First-principles data

| Crystal | Space group | Method | Remark | Formation enthalpy [eV per atom] | measured |
|---|---|---|---|---|---|
| hexagonal Cd3Ag3Al2 | P-62m | BEEF-vdW | doubtful: it includes the strain energy of another functional's geometry | 0.12 | - |
| hexagonal ScTiN | P-6m2 | DFT (LDA) | - | -1.43 | - |
| tetragonal ZrPt5Sb | P4/mmm | PET-MAD-S 1.6 (machine-learned potential) | - | -0.77 | - |
| rhombohedral NaAg2BiCl6 | R3 | DFT-PBEsol | - | -0.96 | - |
| tetragonal PdAuAgCu | P4mm | PET-OMAD-S (machine-learned potential) | - | -0.07 | - |
| cubic Mg2Sc6O | Fm-3m | mBEEF | - | -0.69 | - |
| NaInH4 | Cmcm | PET-MAD-S 1.6+D3(BJ) (machine-learned potential) | - | 0.01 | - |
| cubic Ta2MoIr | Fm-3m | rVV10 | - | -0.37 | - |
| orthorhombic LaBiAl2O6 | Imm2 | DFT-r2SCAN | - | -2.93 | - |
| orthorhombic Eu2Mg4AgAu | Amm2 | DFT-HSE06 | - | -0.35 | - |
| orthorhombic KCO2H | Cmcm | DFT-r2SCAN | - | -1.40 | formation enthalpy = -1.409 eV/atom (298.15 K, critically evaluated thermochemical data) |
| Mg3O2Se | Immm | RPA@r2SCAN | - | -2.19 | - |
| cubic SrLu2O4 | Fd-3m | DFT-r2SCAN | - | -3.60 | - |
| monoclinic Ga6SbAs5 | Cm | DFT-PBEsol | - | -0.15 | - |
| Al4P3As | R3m | OFR2 | - | -0.63 | - |
| orthorhombic BaCaZnS3 | Cmcm | PBEsol+D3(BJ) | doubtful: it includes the strain energy of another functional's geometry | -1.83 | - |
| monoclinic Li3SbSe3S | Cm | BEEF-vdW | - | -0.85 | - |
| tetragonal LiAu2SbS4 | I-4 | DFT-r2SCAN | - | -0.30 | - |
| CsRbCaThSe4 | P2/m | PET-MAD-S 1.6+D3(BJ) (machine-learned potential) | - | -2.00 | - |
| monoclinic Ca3MgPSbI2 | Pm | PET-MAD-S 1.6+D3(BJ) (machine-learned potential) | - | -1.49 | - |
| orthorhombic Ti5Si | Cmmm | DFT-PBEsol | doubtful: it relaxed to a cell whose proportions differ from the given one's by over 8% | -0.31 | - |
| orthorhombic Ga2BiSbO8 | Immm | MACE-MPA-0 (machine-learned potential) | - | -1.56 | - |
| LuGaO3 | Imma | DFT-PBEsol | - | -2.72 | - |
| rhombohedral CsNaS | R-3m | DFT-HSE06 | - | -1.04 | - |
| trigonal PbSi5C6 | P31m | DFT-HSE06 | doubtful: it includes the strain energy of another functional's geometry | 0.05 | - |
| Ba2Se5S | C2 | DFT-PBEsol | - | -1.01 | - |
| CaTlSCl | R3m | RPA@r2SCAN | - | -1.82 | - |
| trigonal TaNi2As2 | P-3m1 | DFT (LDA) | - | -0.34 | - |
| tetragonal PbZn3O4 | P-4m2 | RPA@r2SCAN | - | -1.46 | - |
| monoclinic BeMg3S4 | Cm | r2SCAN+D3(BJ)-ATM | doubtful: it includes the strain energy of another functional's geometry | -1.54 | - |
| trigonal BaLaNi2Bi2 | P-3m1 | DFT-HSE06 | - | -0.68 | - |
| tetragonal CoNiZnGa | I-4m2 | DFT-PBEsol | - | -0.28 | - |